First-principles data

Al<sub>3</sub>NP<sub>2</sub> in P-4m2, +3% uniaxial strain along [001], other dimensions held | HSE06 hybrid DFT | calculated minimum direct band gap: 1.047 eV
magnesium metasilicate in Ibam, +1.12% shear strain between [001] and [010] | DFT (PBEsol) | calculated minimum direct band gap: 4.703 eV [lab value: unstrained MgSiO3 (enstatite, Pbca): band gap 8.8 eV (300 K, normal-incidence specular reflectance)]
Rb<sub>3</sub>La<sub>3</sub>S<sub>3</sub>Te<sub>2</sub>Se in Cm, on the lattice of K3La3S3Te2Se | HISS | calculated minimum direct band gap: 3.176 eV
MgZnO<sub>2</sub> in P3m1 | HSE06 hybrid DFT | calculated minimum direct band gap: 3.519 eV [lab value: MgZnO2 (alloy, P63mc): band gap 4.5 eV (film)]
MgHg<sub>2</sub>S<sub>3</sub> in P3m1 | HSE06 hybrid DFT | calculated minimum direct band gap: 1.032 eV
monoclinic aluminum niobate, +1% biaxial strain in the (001) plane | r2SCAN meta-GGA | calculated minimum direct band gap: 4.256 eV
BaMg<sub>2</sub>PAs in P3m1 | HSE06 hybrid DFT | calculated minimum direct band gap: 2.435 eV
K<sub>3</sub>AlP<sub>2</sub> in Ibam, +2.4% biaxial strain in the (001) plane | DSH | calculated minimum direct band gap: 1.847 eV
CuZn<sub>2</sub>AlS<sub>4</sub> in I-4 | B3PW91 | calculated minimum direct band gap: 3.252 eV
Sn<sub>2</sub>Pt<sub>2</sub>S<sub>7</sub>Te in Cm, +1.8% shear strain between [001] and [010] | r2SCAN+SOC | calculated minimum direct band gap: 0.989 eV
CsRbCaH<sub>4</sub> in I4mm, +4.5% shear strain between [100] and [001] | MGGAC | calculated minimum direct band gap: 4.043 eV
Ag2PbGeCl6 in R3 | HISS | calculated minimum direct band gap: 4.861 eV | directionally averaged hole effective mass (harmonic mean): 1.505 m₀ | G<sub>H</sub>: 3.85 GPa | polycrystalline Young's modulus (Hill): 10.50 GPa | second-order elastic constant C<sub>11</sub>: 22.07 GPa | second-order elastic constant C<sub>12</sub>: 15.08 GPa